r²SCAN predicts that IrAcP in P2$_{1}$3, #198 has a volume per atom of 22 Å^3/atom.
r²SCAN gives Ni$_{17}$Ba$_{2}$ in R-3m, #166 a volume per atom of 13 Å^3/atom.
r²SCAN gives AuPtDy in P-62m, #189 a volume per atom of 20 Å^3/atom.
r²SCAN gives Y3CuTe5 in Pbam a volume per atom of 34 Å^3/atom.
r²SCAN predicts that PbTl$_{5}$Si$_{3}$ in C2/c, #15 has a volume per atom of 27 Å^3/atom.
r²SCAN+rVV10 gives In2CrTe6 in C2/c a volume per atom of 33 Å^3/atom.
r²SCAN+rVV10 gives Ni$_{3}$Ti$_{2}$As$_{4}$ in P-6m2, #187 a volume per atom of 15 Å^3/atom.
r²SCAN gives Zn3MoO6 in Pnma a volume per atom of 12 Å^3/atom.
r²SCAN predicts that Hf$_{2}$PdO$_{5}$ in P2$_{1}$/c, #14 has a volume per atom of 12 Å^3/atom.
r²SCAN predicts that RhSc$_{3}$Mn$_{2}$Na$_{4}$O$_{10}$ in Cm, #8 has a volume per atom of 11 Å^3/atom.
r²SCAN predicts that Hf$_{3}$CrN$_{5}$ in Cmcm, #63 has a volume per atom of 11 Å^3/atom.
r²SCAN+U predicts that ScMnCdHoO$_{6}$ in Pm, #6 has a volume per atom of 11 Å^3/atom.
r²SCAN+rVV10 gives In$_{2}$PtTe$_{5}$ in Pmma, #51 a volume per atom of 33 Å^3/atom.
r²SCAN gives CrZr$_{2}$Ge$_{2}$ in P4/mbm, #127 a volume per atom of 18 Å^3/atom.
r²SCAN gives Tc$_{2}$In$_{2}$O$_{7}$ in Fd-3m, #227 a volume per atom of 12 Å^3/atom.
r²SCAN+rVV10 predicts that AgMoAsS in R3m, #160 has a volume per atom of 18 Å^3/atom.
r²SCAN predicts that Mn$_{7}$Ca$_{6}$NaTe$_{14}$ in P-3, #147 has a volume per atom of 28 Å^3/atom.
r²SCAN+U+rVV10 gives Co2B6O9ClF2(NO3) in R3 a volume per atom of 10 Å^3/atom.
r²SCAN+rVV10 predicts that Sc$_{3}$AsSe$_{6}$ in Cm, #8 has a volume per atom of 25 Å^3/atom.
r²SCAN+rVV10 gives wurtzite InSb a volume per atom of 35 Å^3/atom. Experiment gives InSb (F-43m) a volume of 34.12 Å³/atom (diffraction).
r²SCAN+rVV10 gives Sc$_{5}$S$_{6}$ in P-31c, #163 a volume per atom of 19 Å^3/atom.
r²SCAN+rVV10 predicts that AlSiO$_{5}$B in Pca2$_{1}$, #29 has a volume per atom of 10 Å^3/atom.
r²SCAN+rVV10 predicts that MgZrAs2Se6 in R-3m has a volume per atom of 23 Å^3/atom.
r²SCAN gives Bi$_{6}$ZnNa in R-3, #148 a volume per atom of 35 Å^3/atom.